Formula, Space group, System, Functional, Result, observed
gamma′-Ni3Al, "Pm-3m, #221", -, r²SCAN+rVV10, density of states within about 0.4 eV of the Fermi energy 0.607 states/eV per atom; spin polarization near EF -50.65 %; largest atomic spin magnetic moment 0.346 μB, "ordered moment = 0.075 μB (cubic Cu3Au type (L1_2), for Ni, magnetisation)"
Hf2CrMn3, "R-3m, #166", "neutral chromium-site vacancy, calculated in a cell of 24 atoms", GGA-PBEsol, density of states within about 0.4 eV of the Fermi energy 1.188 states/eV per atom; spin polarization near EF 10.85 %; net spin magnetic moment per cell 3.941 μB; largest atomic spin magnetic moment 0.508 μB, -
orthorhombic Cu2GeSe3, -, "lithium at the germanium position, 1 in every 5 substituted", r²SCAN, density of states within about 0.4 eV of the Fermi energy 0.371 states/eV per atom, -
LaMn2BSi2, "P4/mmm, #123", -, GGA-PBEsol, density of states within about 0.4 eV of the Fermi energy 0.619 states/eV per atom; spin polarization near EF -15.70 %; largest atomic spin magnetic moment 0.512 μB, -
Cu3SbS4, Pmn21, "Hf substituting for Sb, 1 in 4", GGA-PBEsol, density of states within about 0.4 eV of the Fermi energy 0.354 states/eV per atom, -
Sc4FeCo3, "I4/mmm, #139", "rhodium at the cobalt position (site 1 of 2), 1 in every 12 substituted", r²SCAN, density of states within about 0.4 eV of the Fermi energy 0.534 states/eV per atom, -
Fe2PtNi5, R3m, -, r²SCAN, density of states within about 0.4 eV of the Fermi energy 0.970 states/eV per atom; spin polarization near EF -69.98 %; largest atomic spin magnetic moment 3.037 μB, -
Li2CdCoN2, "Cm, #8", -, PBEsol+SOC, density of states within about 0.4 eV of the Fermi energy 0.509 states/eV per atom, -
Ag4Al, "C2/m, #12", "zinc at the silver position, 1 in every 24 substituted", r²SCAN, density of states within about 0.4 eV of the Fermi energy 0.263 states/eV per atom, -
SnNb2MoS8, "P3m1, #156", "neutral sulfur-site vacancy (site 7 of 8), calculated in a cell of 36 atoms", HSE, density of states within about 0.4 eV of the Fermi energy 0.207 states/eV per atom; spin polarization near EF -44.27 %; net spin magnetic moment per cell 7.642 μB; largest atomic spin magnetic moment 0.605 μB, -
Rh5In6, Immm, -, SCAN, density of states within about 0.4 eV of the Fermi energy 0.391 states/eV per atom, -
delta′-Ti2N, -, "silicon at the titanium position, 12.5% Si doping", TM, density of states within about 0.4 eV of the Fermi energy 0.509 states/eV per atom, -
Nb3Au, "Pm-3n, #223", "zirconium at the gold position, 25% Zr doping", vdW-DF-cx, density of states within about 0.4 eV of the Fermi energy 1.072 states/eV per atom, -
ZrMoS2Te2, "Cm, #8", "tantalum at the zirconium position, 16.7% Ta doping", BEEF-vdW, density of states within about 0.4 eV of the Fermi energy 0.630 states/eV per atom, -
TiCo2Al2, I4/mmm, "neutral H interstitial, 25-atom cell", GGA-PBEsol, density of states within about 0.4 eV of the Fermi energy 0.878 states/eV per atom; spin polarization near EF -30.49 %; largest atomic spin magnetic moment 1.326 μB, -
ScPd5Sb, "P4/mmm, #123", "neutral scandium antisite on the palladium site (10-fold site), calculated in a cell of 28 atoms", AM05, density of states within about 0.4 eV of the Fermi energy 0.310 states/eV per atom, -
Sc4C2F, R-3m, -, HSE, density of states within about 0.4 eV of the Fermi energy 0.464 states/eV per atom, -
TiTaRu4Al2, "P4/mmm, #123", "neutral titanium-site vacancy, calculated in a cell of 32 atoms", GGA-PBEsol, density of states within about 0.4 eV of the Fermi energy 0.665 states/eV per atom, -
W2NCl8, P-1, "F substituting for Cl (site 4 of 4), 1 in 24", r²SCAN+rVV10, density of states within about 0.4 eV of the Fermi energy 0.452 states/eV per atom, -
La2ScIr4Ga3, "C222, #21", "yttrium at the lanthanum position, 1 in every 6 substituted", HSE, density of states within about 0.4 eV of the Fermi energy 0.414 states/eV per atom, -
Ga4Al4N7As, "Cm, #8", "neutral nitrogen-site vacancy (site 2 of 7), calculated in a cell of 32 atoms", DFT-LDA, density of states within about 0.4 eV of the Fermi energy 0.081 states/eV per atom, -
Pt2Cu, P3m1, "neutral Pt-on-Cu antisite (next to 3 Cu and 9 Pt), 36-atom cell", r²SCAN+SOC, density of states within about 0.4 eV of the Fermi energy 0.802 states/eV per atom, -
L12 MnNi3, -, "lithium at the nickel position, 1 in every 24 substituted", TM, density of states within about 0.4 eV of the Fermi energy 0.909 states/eV per atom; spin polarization near EF 0.23 %; net spin magnetic moment per cell 40.26 μB; largest atomic spin magnetic moment 3.394 μB, -
Ti8Al2C3N3, P-3m1, -, DFT-LDA, density of states within about 0.4 eV of the Fermi energy 0.330 states/eV per atom, -